Computed values

| Formula | Space group | System | experimental value | Method | Remark | Result |
|---|---|---|---|---|---|---|
| BiCoZr | F-43m, no. 216 | ε_[110] = -1%, uniaxial | unstrained BiCoZr (F-43m): thermal conductivity = 9 W/(m K) (polycrystal, 295 K, less the electrons' part) | PET-MAD-S 1.6 (machine-learned potential) | - | κ_l,avg (300 K) 15.48 W m-1 K-1; average lattice thermal conductivity of the isotopically pure crystal at room temperature 15.74 W m-1 K-1 |
| Ga2PAs | R-3m | - | GaP0.5As0.5 (alloy, F-43m): thermal conductivity = 0.14 W/(cm K) (polycrystal, 273 K, Te-, Se- or Si-doped, n = 2-4e18 cm-3) | PET-OMat-S (machine-learned potential) | - | κ_l,avg (300 K) 21.52 W m-1 K-1; κ_L perpendicular to c at room temperature 22.54 W m-1 K-1; c-axis phonon thermal conductivity κ_ph at room temperature 19.47 W m-1 K-1; average lattice thermal conductivity of the isotopically pure crystal at room temperature 21.99 W m-1 K-1 |
| LaLiOS | P4/nmm, no. 129 | - | - | PET-MAD-S 1.6+D3(BJ) (machine-learned potential) | - | κ_l,avg (300 K) 8.392 W m-1 K-1; κ_L perpendicular to c at room temperature 11.37 W m-1 K-1; c-axis phonon thermal conductivity κ_ph at room temperature 2.436 W m-1 K-1; average lattice thermal conductivity of the isotopically pure crystal at room temperature 8.577 W m-1 K-1 |
| ordered In0.5Ga0.5As0.5Sb0.5 | P3m1, no. 156 | - | - | PBEsol | doubtful: two programs disagree under PBEsol | κ_l,avg (300 K) 6.146 W m-1 K-1; κ_L perpendicular to c at room temperature 6.640 W m-1 K-1; c-axis phonon thermal conductivity κ_ph at room temperature 5.158 W m-1 K-1; average lattice thermal conductivity of the isotopically pure crystal at room temperature 6.173 W m-1 K-1 |
| antifluorite SiSr2 | - | - | - | r2SCAN | - | κ_l,avg (300 K) 6.862 W m-1 K-1; average lattice thermal conductivity of the isotopically pure crystal at room temperature 6.918 W m-1 K-1 |
| gamma-Ge2N4Si | - | +2% equibiaxial strain in (111) | - | PET-OMat-S (machine-learned potential) | - | κ_l,avg (300 K) 27.89 W m-1 K-1; κ_L perpendicular to c at room temperature 26.86 W m-1 K-1; c-axis phonon thermal conductivity κ_ph at room temperature 29.94 W m-1 K-1; average lattice thermal conductivity of the isotopically pure crystal at room temperature 29.30 W m-1 K-1 |
| 2H-Se2W | P6_3/mmc, no. 194 | - | thermal conductivity = 40 W/(m K) (in the basal plane, 295 K, time-domain thermoreflectance), thermal conductivity = 2.45 W/(m K) (along c, 295 K, time-domain thermoreflectance) | PET-OMAD-S+D3(BJ) (machine-learned potential) | - | κ_l,avg (300 K) 43.18 W m-1 K-1; κ_L perpendicular to c at room temperature 61.92 W m-1 K-1; c-axis phonon thermal conductivity κ_ph at room temperature 5.703 W m-1 K-1; average lattice thermal conductivity of the isotopically pure crystal at room temperature 47.53 W m-1 K-1 |
| ordered Mg0.25Hg0.375Zn0.375Se | P3m1, no. 156 | - | - | r2SCAN | doubtful | κ_l,avg (300 K) 1.122 W m-1 K-1; c-axis phonon thermal conductivity κ_ph at room temperature 0.240 W m-1 K-1; average lattice thermal conductivity of the isotopically pure crystal at room temperature 1.149 W m-1 K-1 |
| zinc-blende BeTe | - | - | - | PET-MAD-S 1.6 (machine-learned potential) | - | κ_l,avg (300 K) 74.74 W m-1 K-1; average lattice thermal conductivity of the isotopically pure crystal at room temperature 124.2 W m-1 K-1 |
| ordered Ga0.5Al0.5P | P3m1, no. 156 | [1-100], [0001] shear strain component = +3.6% | - | PET-OMAD-S (machine-learned potential) | - | κ_l,avg (300 K) 41.93 W m-1 K-1; κ_L perpendicular to c at room temperature 45.49 W m-1 K-1; c-axis phonon thermal conductivity κ_ph at room temperature 34.80 W m-1 K-1; average lattice thermal conductivity of the isotopically pure crystal at room temperature 42.86 W m-1 K-1 |
| KLiCdS2 | P3m1 | - | - | r2SCAN | - | κ_l,avg (300 K) 2.650 W m-1 K-1; κ_L perpendicular to c at room temperature 2.978 W m-1 K-1; c-axis phonon thermal conductivity κ_ph at room temperature 1.993 W m-1 K-1; average lattice thermal conductivity of the isotopically pure crystal at room temperature 2.673 W m-1 K-1 |
| ordered Zn0.75Hg0.25Se | P-43m, no. 215 | - | - | r2SCAN | - | κ_l,avg (300 K) 3.075 W m-1 K-1; average lattice thermal conductivity of the isotopically pure crystal at room temperature 3.141 W m-1 K-1 |
| ordered Ga0.25Al0.75N | C2/m, no. 12 | - | - | PET-OMat-S (machine-learned potential) | - | κ_l,avg (300 K) 18.93 W m-1 K-1; average lattice thermal conductivity of the isotopically pure crystal at room temperature 19.03 W m-1 K-1 |
| BIn2P3 | I-4m2, no. 119 | ε_[001] = +3%, uniaxial | - | PET-OMAD-S (machine-learned potential) | - | κ_l,avg (300 K) 14.47 W m-1 K-1; κ_L perpendicular to c at room temperature 16.73 W m-1 K-1; average lattice thermal conductivity of the isotopically pure crystal at room temperature 14.57 W m-1 K-1 |
| ordered CdSe0.5S0.5 | P3m1, no. 156 | m/n superlattice, m = 1, n = 1 | - | PET-MAD-S 1.6+D3(BJ) (machine-learned potential) | - | κ_l,avg (300 K) 6.730 W m-1 K-1; κ_L perpendicular to c at room temperature 6.784 W m-1 K-1; c-axis phonon thermal conductivity κ_ph at room temperature 6.622 W m-1 K-1; average lattice thermal conductivity of the isotopically pure crystal at room temperature 6.916 W m-1 K-1 |
| zircon-type HfO4Si | - | - | thermal conductivity = 11 W/(m K) (polycrystal, 295 K), thermal conductivity = 13.3 W/(m K) (polycrystal, 97.6% dense, 303 K, laser flash and hot disk) | r2SCAN | - | κ_l,avg (300 K) 20.36 W m-1 K-1; κ_L perpendicular to c at room temperature 19.64 W m-1 K-1; c-axis phonon thermal conductivity κ_ph at room temperature 21.80 W m-1 K-1; average lattice thermal conductivity of the isotopically pure crystal at room temperature 20.50 W m-1 K-1 |
| orthorhombic N5Ta3 | - | +0.75% equibiaxial strain in (010) | - | PET-OMAD-S (machine-learned potential) | - | κ_l,avg (300 K) 11.21 W m-1 K-1; average lattice thermal conductivity of the isotopically pure crystal at room temperature 11.21 W m-1 K-1 |
| BeO | P42/mnm | at 2.5 GPa | BeO (P63mc) at ambient pressure: thermal conductivity = 2.1 W/(cm K), or 210 W/(m K) (ceramic, 98% BeO); BeO (alpha, P63mc) at ambient pressure: thermal conductivity = 2.72 W/(cm K) (300 K); BeO (bromellite, P63mc) at ambient pressure: thermal conductivity = 370 W/(m K) (in the basal plane) | PET-OMat-S (machine-learned potential) | - | κ_l,avg (300 K) 201.8 W m-1 K-1; κ_L perpendicular to c at room temperature 156.8 W m-1 K-1; c-axis phonon thermal conductivity κ_ph at room temperature 291.9 W m-1 K-1; average lattice thermal conductivity of the isotopically pure crystal at room temperature 203.7 W m-1 K-1 |
| Cu2GaO4Sc | P-3m1, no. 164 | at 4 GPa | - | r2SCAN | - | κ_l,avg (300 K) 19.00 W m-1 K-1; κ_L perpendicular to c at room temperature 15.46 W m-1 K-1; c-axis phonon thermal conductivity κ_ph at room temperature 26.08 W m-1 K-1; average lattice thermal conductivity of the isotopically pure crystal at room temperature 19.34 W m-1 K-1 |
| emplectite (BiCuS2) | - | at 3 GPa | BiCuS2 (Pnma) at ambient pressure: thermal conductivity = 0.5 W/(m K) (300 K) | PET-MAD-S 1.6 (machine-learned potential) | - | κ_l,avg (300 K) 2.758 W m-1 K-1; average lattice thermal conductivity of the isotopically pure crystal at room temperature 2.764 W m-1 K-1 |
| zinc-blende CSi | - | - | thermal conductivity = 490 W/(m K) (β (3C), single crystal, 300 K) | PET-OMAD-S (machine-learned potential) | - | κ_l,avg (300 K) 490.4 W m-1 K-1; average lattice thermal conductivity of the isotopically pure crystal at room temperature 573.9 W m-1 K-1 |
| ordered Cd0.5Hg0.5S | P3m1, no. 156 | m/n superlattice, m = 4, n = 4 | - | PET-OMAD-S+D3(BJ) (machine-learned potential) | - | κ_l,avg (300 K) 1.169 W m-1 K-1; κ_L perpendicular to c at room temperature 1.438 W m-1 K-1; c-axis phonon thermal conductivity κ_ph at room temperature 0.631 W m-1 K-1; average lattice thermal conductivity of the isotopically pure crystal at room temperature 1.189 W m-1 K-1 |
| Mg2O3Zn | Immm, no. 71 | - | - | PET-MAD-S 1.6 (machine-learned potential) | - | κ_l,avg (300 K) 15.26 W m-1 K-1; average lattice thermal conductivity of the isotopically pure crystal at room temperature 15.62 W m-1 K-1 |
| ordered Ga0.6Al0.4N | I-4m2, no. 119 | - | Ga0.6Al0.4N (alloy, P63mc): thermal conductivity = 25 W/(m K) (300 K, 0.7 um thick HVPE film on sapphire, 3-omega) | PET-OMAD-S (machine-learned potential) | - | κ_l,avg (300 K) 88.56 W m-1 K-1; κ_L perpendicular to c at room temperature 106.5 W m-1 K-1; average lattice thermal conductivity of the isotopically pure crystal at room temperature 95.59 W m-1 K-1 |
| N2SiZn | I-42d, no. 122 | -1.2% equibiaxial strain in (001) | - | r2SCAN | - | κ_l,avg (300 K) 61.45 W m-1 K-1; κ_L perpendicular to c at room temperature 60.12 W m-1 K-1; c-axis phonon thermal conductivity κ_ph at room temperature 64.09 W m-1 K-1; average lattice thermal conductivity of the isotopically pure crystal at room temperature 65.09 W m-1 K-1 |
| AgO3Ta | R-3c, no. 167 | - | - | PBEsol | doubtful: two programs disagree under PBEsol | κ_l,avg (300 K) 4.364 W m-1 K-1; κ_L perpendicular to c at room temperature 4.237 W m-1 K-1; c-axis phonon thermal conductivity κ_ph at room temperature 4.618 W m-1 K-1; average lattice thermal conductivity of the isotopically pure crystal at room temperature 4.369 W m-1 K-1 |
| rock-salt OSr | Fm-3m, no. 225 | - | thermal conductivity = 0.12 W/(cm K) (rocksalt, 298 K) | r2SCAN | doubtful | κ_l,avg (300 K) 13.88 W m-1 K-1; average lattice thermal conductivity of the isotopically pure crystal at room temperature 13.93 W m-1 K-1 |
| S2Sr | I4/mcm, no. 140 | - | - | PET-MAD-S 1.6 (machine-learned potential) | - | κ_l,avg (300 K) 5.169 W m-1 K-1; κ_L perpendicular to c at room temperature 5.370 W m-1 K-1; c-axis phonon thermal conductivity κ_ph at room temperature 4.767 W m-1 K-1; average lattice thermal conductivity of the isotopically pure crystal at room temperature 5.205 W m-1 K-1 |
| O2Zr | P4_2/nmc, no. 137 | ε_[001] = -2%, uniaxial | unstrained O2Zr (tetragonal (Y-TZP), P42/nmc): thermal conductivity = 3 W/(m K) (ceramic, yttria-stabilised); unstrained O2Zr (tetragonal, P42/nmc): thermal conductivity = 2.5 W/(m K) (ceramic, 293 K, Y2O3-stabilised (Y-TZP)) | PET-MAD-S 1.6+D3(BJ) (machine-learned potential) | - | κ_l,avg (300 K) 6.923 W m-1 K-1; κ_L perpendicular to c at room temperature 7.736 W m-1 K-1; c-axis phonon thermal conductivity κ_ph at room temperature 5.297 W m-1 K-1; average lattice thermal conductivity of the isotopically pure crystal at room temperature 6.957 W m-1 K-1 |
| BiIn2LiS2 | I-4m2, no. 119 | - | - | r2SCAN | metallic, and in good metals electrons carry most of the heat; the lattice part leaves out scattering by electrons, so may be too high | κ_l,avg (300 K) 3.744 W m-1 K-1; κ_L perpendicular to c at room temperature 4.751 W m-1 K-1; c-axis phonon thermal conductivity κ_ph at room temperature 1.732 W m-1 K-1; average lattice thermal conductivity of the isotopically pure crystal at room temperature 3.751 W m-1 K-1 |
| BaO2Zn | Cmcm, no. 63 | +2% equibiaxial strain in (010) | - | PET-OMAD-S (machine-learned potential) | - | κ_l,avg (300 K) 3.154 W m-1 K-1; average lattice thermal conductivity of the isotopically pure crystal at room temperature 3.168 W m-1 K-1 |
| AlGa2N3 | P3m1, no. 156 | ε_[0001] = -1.5%, uniaxial | - | PET-MAD-S 1.6 (machine-learned potential) | - | κ_l,avg (300 K) 144.0 W m-1 K-1; κ_L perpendicular to c at room temperature 158.6 W m-1 K-1; c-axis phonon thermal conductivity κ_ph at room temperature 114.9 W m-1 K-1; average lattice thermal conductivity of the isotopically pure crystal at room temperature 162.0 W m-1 K-1 |